When Nb3Al4ZrN8 (R3m) (under 10 GPa) is calculated with DFT-LDA, the V/N is 9 A^3/atom.

When cubic PbBaO3 (Pm-3m) is calculated with GGA-PBE, the V/N is 16 A^3/atom. In the lab, PbBaO3 (C2/m) shows a volume of 15.47 Å³/atom (diffraction).

We ran PET-OMAD-S (machine-learned potential) on Pb6SSe2Te3 (C2/m) and found that its V/N is 30 A^3/atom.

We ran GGA-PBEsol on Sr2ZrHfS6 (P-3m1) (at 4.5 GPa) and found that its V/N is 22 A^3/atom.

We ran MACE-MPA-0+D3(BJ) (machine-learned potential) on ordered MoSe1.5Te0.5 (P3m1) and found that its V/N is 21 A^3/atom.

We ran SevenNet-0 (machine-learned potential) on PbSnMoO6 (P312) and found that its V/N is 15 A^3/atom.

We ran GGA-PBE on Ni2MnCr3B4 (Cmcm) and found that its V/N is 9 A^3/atom.

When SiO2 (Pna2_1) (uniaxial strain ε = +1.5% along [001]) is calculated with MACE-MPA-0 (machine-learned potential), the V/N is 16 A^3/atom. As measured, unstrained SiO2 (P3221) has a volume of 12.57 Å³/atom (diffraction).

We ran GGA-PBE on SnHgK2Cl6 (P4/mmm) and found that its V/N is 32 A^3/atom.

When TiFeMnO5 (Cm) is calculated with GGA-PBEsol, the V/N is 11 A^3/atom.

We ran GGA-PBE on RhCoLi2O4 (C2/m) (-1% equibiaxial strain in (100)) and found that its V/N is 9 A^3/atom.

When ordered Zr0.25Hf0.75Si (Pm) is calculated with PET-OMat-S (machine-learned potential), the V/N is 17 A^3/atom.

We ran PBE+U on smithsonite (ZnCO3) (R-3c) and found that its V/N is 10 A^3/atom. Experimentally, it has a volume of 9.39 Å³/atom (diffraction).

When PtSr2O2S2 (Imm2) (uniaxial strain ε = -0.5% along [001]) is calculated with MACE-MPA-0 (machine-learned potential), the V/N is 20 A^3/atom.

When B2 RuSi (+3% equibiaxial strain in (110)) is calculated with PET-MAD-S 1.6 (machine-learned potential), the V/N is 13 A^3/atom.

We ran PET-OMat-S (machine-learned potential) on TaHf6C4N3 (R3m) and found that its V/N is 12 A^3/atom.

When sphalerite-type CdSe (under 2 GPa) is calculated with GGA-PBEsol, the V/N is 27 A^3/atom. In the lab, CdSe (P63mc) at ambient pressure shows a volume of 28.05 Å³/atom (diffraction).

When SiC7 (P-43m) (-1% biaxial strain in the (001) plane) is calculated with GGA-PBE, the V/N is 7 A^3/atom.

We ran GGA-PBE on FeCoB2 (Pmn21) (-0.75% biaxial strain in the (001) plane) and found that its V/N is 8 A^3/atom.

When HgCd2Se3 (P3m1) is calculated with Stillinger-Weber (force field), the V/N is 28 A^3/atom.

We ran GGA-PBEsol on ZnSiN2 (R3m) (-2.4% biaxial strain in the (0001) plane) and found that its V/N is 10 A^3/atom.

We ran DFT-LDA on YNaCs2Cl6 (P4/mmm) (P4/mmm site ordering, fraction of unlike pairs = 67%) and found that its V/N is 28 A^3/atom. When YNaCs2Cl6 (Fm-3m) is measured, the volume is 30.97 Å³/atom (diffraction).

When Mo2GeSi3 (Amm2) is calculated with MACE-MPA-0 (machine-learned potential), the V/N is 14 A^3/atom.

We ran GGA-PBE on Bi2TiZr2Mg (Immm) (+2% equibiaxial strain in (001)) and found that its V/N is 24 A^3/atom.